Crystal; Symmetry; System; Method; Remark; Result; lab value
trigonal yttrium titanium tantalate; P-31c, no. 163; -; r²SCAN; -; heat of formation -3.50 eV/atom; -
Bi2WO6; C2/m; -3% uniaxial strain along [010]; r²SCAN; -; average volume per atom 13.8 Å³/atom; unstrained Bi2WO6 (C2/m): volume 14.40 Å³/atom (diffraction)
trigonal diphosphorus triselenide; P-3m1, no. 164; -; HSE06+D3(BJ); -; calculated smallest direct gap 0.662 eV; -
monoclinic antimony oxysulfide; C2/m, no. 12; -; LDA; doubtful: it includes the strain energy of another functional's geometry; heat of formation -0.82 eV/atom; -